Computed values

ScZrPt₄ in F4̄3m (fixed ScZrIr₄ cell) was studied in DFT (r2SCAN), where its calculated energy gap equals 0.00 eV.

Within PBE0, KNaFeF₄ in I4mm (external pressure of 9 GPa) is found to have a calculated energy gap of 4.34 eV.

YTaO4 in Pbcn was studied in PBE0@PBE, where its calculated energy gap equals 5.90 eV. As measured, YTaO4 (phase not stated) has an optical gap of 5.1 eV (absorbance spectrum).

Within LAK, Ag₂PdO₂ in Immm (+2.25% shear deformation between [010] and [001]) is found to have a calculated energy gap of 0.27 eV.

Within DFT-PBEsol, VNbO₄ in Cmmm ((010) in-plane biaxial strain of +3%) is found to have a calculated energy gap of 0.00 eV.

Within B3LYP, Cr₂OSI₂ in Pmm2 (external pressure of 3 GPa) is found to have a calculated energy gap of 1.88 eV.

Within HSEsol, CrHf₄NbN₆ in P3̄m1 (uniaxial strain ε = +2.4% along [0001]) is found to have a calculated energy gap of 0.00 eV.

Within DFT (LDA), Ta6CN2 in P312 (+2.4% uniaxial strain along [0001]) is found to have a calculated energy gap of 0.00 eV.

WO₃ in Pm3̄m was studied in DFT (LDA), where its calculated energy gap equals 0.54 eV. Measurements on WO3 (P21/c) find a band gap of 2.7 eV (indirect).

Within DFT (r2SCAN), Li₃Ag₃Sn₂ in Pmm2 (under biaxial strain of -4.5% in the (001) plane, other dimensions fixed) is found to have a calculated energy gap of 0.00 eV.

Within DFT-PBEsol, W₂GeSi₃ in Cm (uniaxial strain ε = -1% along [001]) is found to have a calculated energy gap of 0.00 eV.

WMoS₄ in C2/m (external pressure of 3 GPa) was studied in HSE03, where its calculated energy gap equals 0.98 eV. In the lab, WMoS4 (alloy, P63/mmc) at ambient pressure shows a band gap of 1.4 eV (photoluminescence at ambient conditions).

Within DFT-PBE, LaAlY₂O₆ in P3m1 is found to have a calculated energy gap of 3.02 eV.

Within DFT-PBEsol, TaNbN in P3m1 (+1% uniaxial strain along [0001]) is found to have a calculated energy gap of 0.00 eV.

Pb₂SnSe₄ in Ama2 was studied in DFT-PBE, where its calculated energy gap equals 1.28 eV.

Within DFT-PBEsol, ReP₂ in P6₃/mmc is found to have a calculated energy gap of 0.00 eV.